Computed values

r2SCAN run on stibnite Sb2S3 (No. 62) finished: average volume per atom = 26 A^3/atom; vs experiment: volume = 24.37 Å³/atom (diffraction)
PBE+D3 run on TmPt3 (No. 221) finished: average volume per atom = 16 A^3/atom; vs experiment: volume = 16.48 Å³/atom (diffraction)
PBE+U run on monazite-type PbCrO4 finished: average volume per atom = 16 A^3/atom; vs experiment: volume = 14.67 Å³/atom (diffraction)
r2SCAN+rVV10 run on alpha-Ta5Si3 (I4/mcm) finished: average volume per atom = 16 A^3/atom; vs experiment: volume = 15.76 Å³/atom (diffraction)
revPBE+D3 run on face-centered cubic Rh finished: average volume per atom = 13 A^3/atom; vs experiment: volume = 13.75 Å³/atom (diffraction)
B3LYP run on BeTe (F-43m) finished: average volume per atom = 23 A^3/atom
PBE0 run on D023 HfAl3 (No. 139) finished: average volume per atom = 17 A^3/atom
BLYP run on Ga4SnS7 (No. 7) finished: average volume per atom = 26 A^3/atom; vs experiment: volume = 22.91 Å³/atom (293 K, diffraction)
MS2 run on perite (PbBiO2Cl) finished: average volume per atom = 19 A^3/atom; vs experiment: volume = 19.49 Å³/atom (diffraction)
OFR2 run on OsGe2 (C2/m) finished: average volume per atom = 16 A^3/atom
vdW-DF2 run on ScCo2 (Fd-3m) finished: average volume per atom = 14 A^3/atom; vs experiment: volume = 13.63 Å³/atom (diffraction)
vdW-DF-cx run on colquiriite-type LiSrAlF6 finished: average volume per atom = 13 A^3/atom